Crystal & Symmetry & Case & Theory & Volume per atom [Å³ per atom] & experiment \\
\hline
intermetallic Mn₂Ga₅ & P4/mbm & -1.5% equibiaxial strain in (001) & PET-OMat-S (machine-learned potential) & 14.5 & unstrained Mn2Ga5 (P4/mbm): volume = 15.19 Å³/atom (293 K, diffraction) \\
Ir2Rh3Ag & P3m1 & -0.75% uniaxial strain along [0001] & r2SCAN & 14.5 & - \\
Zr5S4 & I4/m & at 5 GPa & PBEsol & 19.0 & - \\
intermetallic Fe₂Pt₃Ni₇ & C2/m & - & r2SCAN & 12.1 & - \\
barium antimonide (BaSb) & P6̄2m & - & PET-MAD-S 1.6 (machine-learned potential) & 42.9 & - \\
hafnium selenide (Hf₄Se) & Pm3̄m & - & MACE-MPA-0 (machine-learned potential) & 23.4 & - \\
intermetallic CoPd & Pmma & +1.5% equibiaxial strain in (001) & PBEsol & 12.9 & - \\
HgGa₄As₄Se & R3m & +3.6% [11̄00] uniaxial strain & HSE06 & 24.4 & - \\
Y₂SeO₆ & I4̄2m & -1% equibiaxial strain in (110) & PET-MAD-S 1.6 (machine-learned potential) & 13.3 & - \\
cubic antiperovskite Ba₃SnO & - & - & PBE0-1/3 & 32.7 & volume = 32.34 Å³/atom (diffraction) \\
HfSiC₂ & Pmc2₁ & - & PBEsol & 12.5 & - \\
Y₆As₅S & C2/m & +2% equibiaxial strain in (001) & SevenNet-0 (machine-learned potential) & 24.8 & - \\